When ReB2 (P63/mmc) is measured, the C33 is 1023 GPa (hexagonal ReB2 type, 295 K, resonant ultrasound spectroscopy), the C44 is 269 GPa (hexagonal ReB2 type, 295 K, resonant ultrasound spectroscopy) and the C66 is 241 GPa (hexagonal ReB2 type, 295 K, resonant ultrasound spectroscopy). hexagonal ReB2 was studied in r2SCAN+rVV10, where its C33 equals 1088 GPa, its C44 equals 282 GPa and its C66 equals 259 GPa.
In experiments on GaTe (C2/m), the highest zone-centre phonon is 283.8 cm⁻¹ (monoclinic, angle-resolved polarized Raman). monoclinic GaTe was studied in HSEsol (remark: without LO-TO splitting), where its top zone-centre optical mode equals 290 1/cm.
Within B3LYP, LiBaF3 in Pm-3m is found to have an electronic part of the relative permittivity (εel) of 2.39.
As measured, Hf5Sn3 (P63/mcm) has a = 8.333, c = 5.694 Å (X-ray powder diffraction). Hf5Sn3 in #193 was studied in HSE06+D3, where its unit-cell edge length a equals 8.295 angstrom and its length of lattice vector c equals 5.617 angstrom.
Experiment gives BaFe2Se3 (Pnma) a band gap of 0.25 eV (single crystal, 300 K, optical conductivity onset from reflectivity). Within PBE+U, BaFe2Se3 in #62 is found to have a calculated minimum vertical gap between the valence and conduction bands of 1.61 eV.
BaTiSi3O9 in #188 was studied in PBE+D3, where its formation enthalpy equals -2.98 eV per atom.
Measurements on CuFe2S3 (Pnma) find a bulk modulus of 64 GPa (orthorhombic cubanite, powder, 300 K, XRD volume compression). Within PBE+U, cubanite (CuFe2S3) is found to have a bulk modulus B of 60 GPa.
Experiment gives CsCl (Pm-3m) a band gap of 8.3 eV (CsCl type, mostly low-temperature values). alpha-CsCl (on the r2SCAN+rVV10 structure) was studied in r2SCAN with spin-orbit coupling, by independent particles and with the shift to HSE06's gap, where absorption reaches 1 per μm, where its calculated opt. band gap equals 6.67 eV.
When CaMoO4 (I41/a) is measured, the highest zone-centre phonon is 880 cm⁻¹ (scheelite, powder, Raman). Within BLYP, scheelite-type CaMoO4 in #88 (remark: without LO-TO splitting) is found to have a top zone-centre optical mode of 847 1/cm.
When Mg10Si3O14(OH)4 (superhydrous phase B, Pnnm) is measured, the bulk modulus is 132.2 GPa (300 K, Birch-Murnaghan fit, pressure derivative fixed at 5.8, in situ X-ray diffraction). Within HSE06+D3, Mg10Si3O14(OH)4 in Pnn2 is found to have a bulk modulus B of 161 GPa.
In experiments on ZrCo2 (Fd-3m), the volume is 13.89 Å³/atom (diffraction). cubic Laves phase ZrCo2 was studied in MS2, where its cell volume per atom equals 13.8 Å³ per atom.
Measurements on CoCr2O4 (Fd-3m) find a volume of 10.34 Å³/atom (diffraction). Within GGA-PBE, spinel CoCr2O4 is found to have a cell volume per atom of 10.4 Å³ per atom.